DFT results

When ordered MgS0.5Se0.5 (No. 115) is calculated with MACE-MPA-0 (machine-learned potential), the bulk elastic modulus is 52 GPa.
We ran GGA-PBEsol on w-indium mononitride and found that its bulk elastic modulus is 135 GPa. In the lab, it shows a bulk modulus of 126 GPa (wurtzite).
We ran GGA-PBEsol on BeCdMg2S4 (No. 8) and found that its bulk elastic modulus is 64 GPa.
We ran PET-OMat-S (machine-learned potential) on LaMnZn2 (P4/mmm) and found that its bulk elastic modulus is 56 GPa.
We ran SevenNet-0 (machine-learned potential) on PdPtNi2 (Pmm2) and found that its bulk elastic modulus is 211 GPa.
When scandium (No. 229) is calculated with GGA-PBE, the bulk elastic modulus is 54 GPa. Experimentally, Sc (α, hcp, P63/mmc) has a bulk modulus of 56.7 GPa (300 K).
We ran GGA-PBEsol on 4H-germanium and found that its bulk elastic modulus is 64 GPa. As measured, Ge (diamond cubic, Fd-3m) has a bulk modulus of 75.8 GPa.
When GaIn2P3 (No. 119) (using the In2GaAs3 cell parameters) is calculated with GGA-PBEsol (remark: doubtful: a control may not isolate what it is meant to, or may not be quite as described), the bulk elastic modulus is 41 GPa.